{"formula": "trigonal Sn3SiGeC3", "sg": "P3m1, trigonal", "case": "free-standing 2D crystal, 2L", "xc": "revPBE", "remark": "doubtful: it includes the strain energy of another functional's geometry", "energy of cleavage [J/m2]": 0.04}
{"formula": "orthorhombic Sc3CoC4", "sg": "Immm, orthorhombic", "xc": "PBEsol", "unit-cell parameter a [angstrom]": 3.402, "lattice constant b [angstrom]": 4.285, "cell parameter along the c axis [angstrom]": 11.82, "mass density [g/cm3]": 4.661, "average nearest-neighbour interatomic distance [angstrom]": 1.860, "shortest interatomic distance [angstrom]": 1.452, "observed": "a = 3.395, b = 4.373, c = 11.993 Å (orthorhombic high-temperature phase, powder X-ray diffraction, on the paper's own axes)"}
{"formula": "tetragonal NbC", "sg": "I4/mmm, tetragonal", "case": "(001) biaxial strain, ε_∥ = +1.6%", "xc": "vdW-DF-C09", "density of electronic states g(E) within roughly 0.4 eV on either side of the Fermi level [states/eV per atom]": 0.378}
{"formula": "wurtzite GaN", "sg": "P63mc", "case": "(10-10) surface, 5.5 Å film", "xc": "SevenNet-l3i5 (machine-learned potential)", "surface energy [J/m2]": 1.40}
{"formula": "triclinic YScGeSiO7", "sg": "P1, triclinic", "xc": "PBE", "ΔH_f [eV per atom]": -2.87}
{"formula": "monoclinic ordered Ga0.5Al1.5O3", "sg": "Cm, monoclinic", "xc": "PBE", "effective mass of electrons [m₀]": 0.36}
{"formula": "zinc-blende ZnSe", "sg": "F-43m", "case": "(110) surface, 10.1 Å film", "xc": "PBE", "average nearest-neighbour interatomic distance [angstrom]": 2.442, "z_max − z_min of the slab's atomic positions [angstrom]": 8.435, "shortest interatomic distance [angstrom]": 2.414}
{"formula": "orthorhombic ScBi3O4Se2", "sg": "Amm2, orthorhombic", "xc": "LDA", "hole eff. mass (directional harmonic avg.) [m₀]": 0.692}
{"formula": "PbSb2O6-type SrSb2O6", "xc": "PBEsol", "V/N [Å^3/atom]": 14.6, "observed": "volume = 14.35 Å³/atom (294 K, diffraction)"}
{"formula": "CaF2-type NiSi2", "xc": "PBEsol", "ΔH_f [eV per atom]": -0.44, "observed": "formation enthalpy = -86.5 kJ/mol (298 K)"}
{"formula": "orthorhombic Cd3Se2Te", "sg": "Cmc2_1, orthorhombic", "case": "(110) surface plane, t_film = 8.7 Å", "xc": "r2SCAN", "average nearest-neighbour interatomic distance [angstrom]": 2.631, "z_max − z_min of the slab's atomic positions [angstrom]": 7.937, "shortest interatomic distance [angstrom]": 2.553}
{"formula": "Al2SbP", "sg": "R3m", "case": "(11-20) surface, 4.1 Å film", "xc": "MACE-MPA-0 (machine-learned potential)", "surface energy [J/m2]": 0.48}
{"formula": "ScIn3N4", "sg": "Pm-3m", "xc": "PBEsol", "unit-cell parameter a [angstrom]": 4.613}
{"formula": "hexagonal BaFe2Al9", "sg": "P6/mmm, hexagonal", "case": "chromium substitutional on iron, 1 out of 4", "xc": "SevenNet-0 (machine-learned potential)", "energy of substitution [eV]": 1.30}
{"formula": "SnGeSe4", "sg": "I-4", "case": "In substituting for Sn, 1 in 5", "xc": "PET-OMat-S (machine-learned potential)", "energy of substitution [eV]": 0.05}
{"formula": "triclinic ordered Si0.5Ge1.5N2O", "sg": "P1, triclinic", "case": "carbon substitutional on nitrogen (site 2 of 4), 1 out of 12", "xc": "LDA", "remark": "doubtful: it includes the strain energy of another functional's geometry", "energy of substitution [eV]": 3.97}
{"formula": "monoclinic ordered Ge0.8Si0.2", "sg": "C2/m, monoclinic", "case": "(001) surface plane, 8.5 Å slab, dangling bonds saturated with H", "xc": "rev-vdW-DF2", "VBM depth below vacuum [eV]": 4.55}
{"formula": "monoclinic Ni3Cu2Ag3Sn4", "sg": "P2/m, monoclinic", "xc": "LDA", "density of electronic states g(E) within roughly 0.4 eV on either side of the Fermi level [states/eV per atom]": 0.423}
{"formula": "orthorhombic CaRuO3", "sg": "Pnma, orthorhombic", "xc": "HSE06+D3(BJ)", "computed energy band gap [eV]": 0.00, "observed": "band gap = 0 eV (a metal, no gap)"}
{"formula": "trigonal Ta2NbC3", "sg": "P-3m1, trigonal", "xc": "LDA", "elastic stiffness c33 [GPa]": 595.6, "elastic stiffness c44 [GPa]": 280.8}
{"formula": "SnMoS2Se2", "sg": "P3m1", "case": "Sb substituting for Sn, 1 in 4", "xc": "PET-OMat-S (machine-learned potential)", "remark": "doubtful: it includes the strain energy of another functional's geometry", "energy of substitution [eV]": 0.50}
{"formula": "CdHgTe2", "sg": "P3m1", "case": "(11-20) surface, 6.9 Å film", "xc": "PBEsol+D3(BJ)", "computed energy band gap [eV]": 1.62}
{"formula": "rhombohedral Ag3AuS2", "sg": "R32, rhombohedral", "case": "(0001) surface plane, t_film = 11.0 Å", "xc": "LAK", "VBM depth below vacuum [eV]": 5.80}
{"formula": "RuRh", "sg": "R-3m", "case": "(11-20) surface, 8.1 Å film", "xc": "PBE", "density of electronic states g(E) within roughly 0.2 eV on either side of the Fermi level [states/eV per atom]": 1.530}
{"formula": "C15 ZrMo2", "sg": "Fd-3m", "case": "Hf substituting for Zr, 1 in 8", "xc": "r2SCAN", "density of electronic states g(E) within roughly 0.4 eV on either side of the Fermi level [states/eV per atom]": 0.558}
{"formula": "orthorhombic ordered GaP0.75As0.25", "sg": "Amm2, orthorhombic", "case": "germanium substitutional on gallium (next to 2 As and 2 P), 1 out of 16", "xc": "r2SCAN+D3(BJ)-ATM", "energy of substitution [eV]": 1.89}
{"formula": "MnB2VO6", "sg": "R-3", "case": "Sb substituting for V, 1 in 4", "xc": "PBE", "net spin magnetization integrated over the cell [Bohr magnetons]": 24, "highest spin moment of any atom [Bohr magnetons]": 4.086}
{"formula": "monoclinic GaAl5P6", "sg": "C2/m, monoclinic", "xc": "PBE", "mean bond length at the P site for 6-fold coordination [angstrom]": 2.543}
{"formula": "trigonal ordered MoS1.5Se0.5", "sg": "P-3m1, trigonal", "case": "bismuth substitutional on selenium, 1 out of 6", "xc": "MACE-MPA-0+D3(BJ) (machine-learned potential)", "energy of substitution [eV]": 1.61}
{"formula": "rhombohedral Bi", "sg": "R-3m", "case": "(10-11) surface, 7.6 Å film", "xc": "PBEsol", "remark": "doubtful: it includes the strain energy of another functional's geometry", "surface energy [J/m2]": 0.42, "observed": "Bi (phase not stated): mean surface energy = 0.501 J/m² (509 to 518 K)"}
{"formula": "MgCdZnO3", "sg": "P3m1", "case": "(11-20) surface, 10.1 Å film", "xc": "PBEsol", "remark": "doubtful: it includes the strain energy of another functional's geometry", "surface energy [J/m2]": 0.90}
{"formula": "monoclinic ordered KNaSi0.5Ge0.5As2", "sg": "C2, monoclinic", "xc": "HSE06@PBE", "computed energy band gap [eV]": 1.36}